Al4NP2As in P-4m2, in the Ga4NP2As lattice by evGW@r2SCAN -> computed smallest direct gap 1.975 eV
M'-type YTaO4, biaxial ε∥ = -1%, (010) plane by LDA -> computed smallest direct gap 4.368 eV [observed: unstrained YTaO4 (C2/c): optical gap 5.0 eV (single crystal, absorption edge from Tauc plots of polarized transmittance)]
wurtzite AlAs in P6_3mc, ε_[0001] = -1.2%, uniaxial by RS-DDH -> computed smallest direct gap 2.342 eV [observed: unstrained AlAs (zincblende, F-43m): smallest direct gap 2.95 eV (300 K)]
LiSr2CuAs2 in P-6m2 by vdW-DF-C09 (remark: doubtful: the result may owe much to the strain of another method's geometry) -> computed smallest direct gap 0.475 eV